Within PET-OMat-S (machine-learned potential), Rb2ThCl4IBr [Cm] is found to have a lowest zone-center optical phonon frequency (negative if imaginary) of 10.48 cm⁻¹.
Mg2Pt2Ga [C2/m] was studied in r²SCAN, where its volume equals 17.3 Å³/atom.
Within SevenNet-0 (machine-learned potential), Ti3O [R-3c, #167] is found to have a lowest zone-center optical phonon frequency (negative if imaginary) of -96.19 cm⁻¹.
ordered KNa0.75Li0.25S0.5Se0.5 [Fmm2, #42] was studied in r²SCAN, where its mean high-frequency relative permittivity equals 3.424 and its direction-averaged n(0) equals 1.850.
Within BLYP, AuCu [I41/amd, #141] is found to have a volume of 16.3 Å³/atom. Experimentally, AuCu (P4/mmm) has a volume of 14.39 Å³/atom (diffraction).
Within r²SCAN, CsRbK2OI2 [I4mm, #107] is found to have a lowest zone-center optical phonon frequency (negative if imaginary) of 33.31 cm⁻¹.
Within TM, CrB-type nickel monoboride (uniaxial strain ∥ [010]: -4.5%, transverse dimensions constant) is found to have an electronic DOS in a window of about ±0.2 eV centered on the Fermi energy of 0.275 states/eV per atom, an average vF of 4.598 10⁵ m/s, an energy relative to the unstrained structure of 30.50 meV atom⁻¹ and a σ_uniaxial (tensile > 0) of -28.77 GPa.
Within DD-r2SCANH, LaSc2Ga2N5 [R-3m, #166] (at the lattice parameters of YSc2Ga2N5) is found to have a calculated band gap of 1.09 eV.